cubic BaTiO3
functional: PBE
calculated band gap: 1.83 eV
observed: band gap = 3.41 eV (thermal gap from high-temperature equilibrium conductivity (above 600 C), conductivity minimum vs PO2)

In (10-10) (space group #194), 5.8 Å thick film
functional: revPBE+D3(BJ)
surface energy: 0.64 J/m²
observed: In (phase not stated): mean surface energy = 0.674 J/m² (high temperature, printed temperature unit doubtful)

PdNiGeSi (010) (space group #11), 6.9 Å thick film
functional: PBE
avg. NN distance rNN: 2.315 angstrom
slab thickness between the outermost nuclei: 5.314 angstrom
separation of the closest pair of atoms: 2.229 angstrom

W2MoSiGe5 (space group C2), (001) surface, 6.7 Å film
functional: PBE0
WF: 4.31 eV

WMoO6 (space group Pm), F substituting for O (site 2 of 6), under +3% of biaxial strain in the (001) plane (on the ordered crystal's own axes), 1 in 24
functional: rVV10
energy of substitution: -0.90 eV

SnO2 (space group #181)
functional: PBE
volume: 23.3 Å³ per atom
observed: SnO2 (P42/mnm): volume = 11.92 Å³/atom (diffraction)

IrPt4 (space group #87), point defect Ga_Pt, 6.25% Ga substitution
functional: PBE
mean density of states in a window of roughly ±0.4 eV centred on EF: 1.289 states/eV per atom

MgZn2O3 (space group #156), neutral point defect Li_i, 48-site supercell, all Δμ = 0 relative to the elemental phases
functional: MACE-MPA-0 (machine-learned potential)
formation energy: 0.00 eV

MgCdZn3Se5 (space group R3m)
functional: PBEsol
E_form: -0.73 eV/atom

Li2CoTiO4 (space group #12)
functional: rigid-ion Morse (force field)
bulk modulus K: 121 GPa

CoNiGeSi (100) (space group #4), 13.5 Å thick film
functional: PBEsol
calculated band gap: 0.00 eV

Mo3S4SeTe (space group #8), nanosheet, 3-layer slab
functional: PBEsol
calculated lowest direct bandgap: 0.689 eV

SbGaSe2Te (space group #160)
functional: PBEsol+D3
electronic density of states at the Fermi level N(EF): 0.149 states/eV per atom

Ge2SeS, sheet
functional: LDA
ionisation energy: 4.49 eV

diamond (C), (110) facet, 7.5 Å slab, dangling bonds saturated with H
functional: BLYP
ionisation energy: 3.29 eV

Co2PdNi3 (space group #156), biaxially strained by -3% in the (0001) plane
functional: PBEsol
mean density of states in a window of roughly ±0.4 eV centred on EF: 1.178 states/eV per atom
spin polarisation in the vicinity of the Fermi level: -64.03 %
maximum local spin moment: 1.728 Bohr magnetons

RuPd2NiGe2 (001) (space group #115), 6.5 Å thick film
functional: r2SCAN
WF: 4.68 eV

PbI2, nanosheet
functional: PBEsol
lattice parameter a: 4.539 angstrom
avg. NN distance rNN: 3.214 angstrom
thickness d from the bottommost to the topmost atom: 3.722 angstrom
mean I–neighbor distance (3 nearest neighbors): 3.214 angstrom

ZnSe, film with its surfaces parallel to the (10-10) planes, thickness ≈ 14 Å, Te substituted for the outermost Se
functional: HSE06@PBE
calculated band gap: 1.87 eV

baddeleyite-type TiO2 (100) (space group #14), 14.1 Å thick film
functional: HSEsol
calculated band gap: 3.70 eV
observed: bulk TiO2 (anatase, I41/amd): band gap = 3.2 eV

ordered PtGe0.5Si0.5 (100) (space group #31), 5.4 Å thick film
functional: PBE
mean density of states in a window of roughly ±0.2 eV centred on EF: 0.454 states/eV per atom

ordered Sn0.375Si0.625 (space group #38), point defect Ga_Sn (site 2 of 3), sublattice concentration 1/12
functional: MACE-MPA-0 (machine-learned potential)
energy of substitution: -0.41 eV

TaSTe (space group #119), neutral point defect V_S, 24 atoms/cell
functional: r2SCAN
remark: doubtful
mean density of states in a window of roughly ±0.4 eV centred on EF: 0.611 states/eV per atom

HfTiZr2O8 (space group #111)
functional: PBEsol
volume: 10.7 Å³ per atom